{"formula": "Ag2PbO2 (silver plumbite)", "sg": "C2/c, No. 15", "case": "-4.5% biaxial strain in the (001) plane, other dimensions held", "xc": "DFT (PBE)", "energy relative to the unstrained structure [meV atom⁻¹]": 24.19, "average in-plane stress (σxx + σyy)/2 (tensile > 0) [GPa]": -4.851}
{"formula": "TaS2 (tantalum disulfide)", "case": "nanosheet", "xc": "DFT (PBEsol)", "lowest ω_opt(Γ) (< 0 if imaginary) [cm⁻¹]": 226.4}
{"formula": "Ti4AgCu3", "sg": "Amm2, No. 38", "case": "+1% biaxial strain in the (001) plane", "xc": "DFT (PBE)", "V/N [Å³/atom]": 15.3}
{"formula": "Mg7SSe6", "sg": "Imm2, No. 44", "xc": "PBE+D3(BJ)", "calculated VBM–CBM gap [eV]": 2.73}
{"formula": "CaSrZr2O6", "sg": "P4/mmm, No. 123", "xc": "DFT (r2SCAN)", "V/N [Å³/atom]": 14.1}
{"formula": "AgYOS", "sg": "Pmm2, No. 25", "xc": "DFT (PBE)", "E_form [eV/atom]": -1.63}
{"formula": "Sc4C3", "sg": "R-3m, No. 166", "xc": "PET-OMat-S (machine-learned potential)", "E_form [eV/atom]": -0.38}
{"formula": "α-quartz silica", "sg": "P3221, No. 154", "case": "+3% uniaxial strain along [1-100]", "xc": "GW (G₀W₀@PBE)", "calculated direct gap Eg,dir [eV]": 8.979, "experimental value": "unstrained SiO2 (P42/mnm): optical gap 8.75 eV (single crystal, 290 K, optical absorption threshold)"}